* CsRbKCrF6 in F-43m: MACE-MPA-0 (machine-learned potential) compression modulus 27 GPa
* Ta2ZnS4 in P-3m1, Cd substituting for Zn, 1 in 4: MACE-MPA-0 (machine-learned potential) (remark: doubtful: it includes the strain energy of another functional's geometry) ΔE_sub 0.52 eV
* NbO4Sc in C2/c, #15: hybrid DFT (HSE06) theoretical bandgap energy 4.88 eV [measured: NbO4Sc (monoclinic wolframite-type, P2/c): band gap = 4.8 eV (powder, UV-vis diffuse reflectance)]
* NbTe4W, nanosheet: DFT (PBEsol) (remark: doubtful) density of states within about 0.4 eV of the Fermi energy 0.568 states/eV per atom